At the r²SCAN+SOC level, W₂NbMo in #2 shows a density of states within about 0.4 eV of the Fermi level of 0.424 states/eV per atom and an energy of mixing from WMo and WNb in the P21/m structure of -47.35 meV/atom.
At the r²SCAN level, Hf₃ZrPd₂ in #99 shows a density of states within about 0.4 eV of the Fermi level of 0.645 states/eV per atom and a highest zone-centre vibration of the computed cell of 208.7 cm⁻¹.
According to r²SCAN+rVV10, Ti₃CoPt₂Ge₃ in #155 has a density of states within about 0.4 eV of the Fermi level of 0.575 states/eV per atom.
According to GGA-PBEsol, TaNbN2 in Fmmm has a density of states within about 0.4 eV of the Fermi level of 0.674 states/eV per atom, a shear modulus (Hill average) of 75.13 GPa, a Young's modulus (Hill average) of 207.0 GPa, a highest zone-centre vibration of the computed cell of 677.2 cm⁻¹, a Poisson's ratio (Hill average) of 0.378 and a longitudinal speed of sound in a polycrystal of 6.170 km/s.
At the GGA-PBEsol level, Sc₃HfZr₂Ni₆ in #12 ((001) plane strained biaxially by +2%, remaining dimensions unchanged) shows a density of states within about 0.4 eV of the Fermi level of 0.904 states/eV per atom, an energy relative to the unstrained cell of 10.99 meV/atom and a mean in-plane stress, positive in tension of 5.338 GPa.
At the HSE level, Mg₂BC₂ in #139 shows a density of states within about 0.4 eV of the Fermi level of 0.163 states/eV per atom and a highest zone-centre vibration of the computed cell of 1492 cm⁻¹.
According to r²SCAN+rVV10, AlB2-type manganese diboride (sheared by +1.12% between the [0001] and [112̄0] axes) has a density of states within about 0.4 eV of the Fermi level of 0.143 states/eV per atom and a largest spin moment on one atom of 3.033 μB. When unstrained MnB2 (P6/mmm) is measured, the ordered moment is 2.6 μB (powder, for Mn, neutron diffraction).
At the HSE06+D3(BJ) level, TaPt₂SeS₄Te in #8 shows a density of states within about 0.4 eV of the Fermi level of 0.163 states/eV per atom and an energy of mixing from TaPt2Se5Te and TaPt2S5Te in the Cm structure of -21.63 meV/atom.
According to vdW-DF-C09, Ba₂Sr₂ZnCd in #38 has a density of states within about 0.4 eV of the Fermi level of 0.778 states/eV per atom and an energy of mixing from Ba4ZnCd and Sr4ZnCd in the Cmmm structure of -3.218 meV/atom.
According to LAK, TiTa₂AlC₂ in #194 (lattice parameters set to TiMo₂AlC₂ values) has a density of states within about 0.4 eV of the Fermi level of 0.246 states/eV per atom.
According to GGA-PBEsol, FePd₃ in #166 has a density of states within about 0.4 eV of the Fermi level of 1.029 states/eV per atom, a spin polarisation near the Fermi level of -52.38 % and a largest spin moment on one atom of 3.305 μB. Experimentally, FePd3 (ordered AuCu3 type, Pm-3m) has an ordered moment of 2.73 μB (for Fe).
According to r²SCAN, Mg3Hf3NiPd5 in Cmm2 (at 16 GPa) has a density of states within about 0.4 eV of the Fermi level of 0.586 states/eV per atom.